trigonal Hg3Zn3Se5Te (P3m1) | TASK | hole effective mass (harmonic mean over directions): 0.274 m_0
monoclinic Mg2Cd3ZnS6 (P2/m), uniaxial strain ∥ [001]: -2% | PET-OMat-S (machine-learned potential) | volume per atom: 20 A^3/atom
cubic RhCu7 (Fm-3m), (001)-plane biaxial strain: -2% | r2SCAN | ρ_calc: 9.735 g cm⁻³ | mean distance to the closest neighbouring atom: 2.506 Å | minimum first-shell distance around Rh: 2.506 Å | longest Rh bond length in the first coordination shell: 2.569 Å | ε_⊥ (normal to the (001) plane): 2.851 %
rhombohedral KOsBr6 (R-3m), under an applied pressure of 1 GPa | HSE06 | volume per atom: 34 A^3/atom
monoclinic Ru6Al5Ga3 (Pm) | HSE06 | theoretical E_gap: 0.0 eV
hexagonal Co2B (P63/mmc) | r2SCAN+SOC | density of states within about 0.2 eV of the Fermi energy: 0.399 states/eV per atom | max. atomic spin moment m_s: 1.329 Bohr magnetons | maximum on-site orbital magnetic moment (absolute value): 0.045 Bohr magnetons [experimental value: Co2B (tetragonal CuAl2-type, I4/mcm): ordered moment 0.8 μB (for Co)]
alpha-rhombohedral B, uniaxial strain ∥ [11-20]: -1.6% | HSE06 | theoretical lowest direct band-gap energy E_dir: 2.314 eV | hole effective mass (harmonic mean over directions): 0.266 m_0 | E(ε) − E(0): 2.866 meV atom⁻¹ | axial stress under uniaxial loading (tensile positive): -8.059 GPa [experimental value: B (amorphous): smallest direct gap 1.38 eV (film, from spectral dependence of imaginary permittivity, optical constants); unstrained B (β-rhombohedral, R-3m): hole mass 1.8 m_e]
O3-LiCrO2, uniaxial strain ∥ [0001]: +1.6% | PBEsol (remark: not the ground state; doubtful) | hole effective mass (harmonic mean over directions): 3.695 m_0
trigonal LaLuO3 (P3m1) | LDA (remark: doubtful: it includes the strain energy of another functional's geometry) | formation energy: -3.7 eV/atom
tetragonal CaInZnSi2 (I-4m2) | mBEEF | volume per atom: 21 A^3/atom
orthorhombic LaY5IrSe2 (Amm2) | r2SCAN | formation energy: -1.0 eV/atom
InSbSe4 (C2/m) | rev-vdW-DF2 | density of states within about 0.2 eV of the Fermi energy: 0.471 states/eV per atom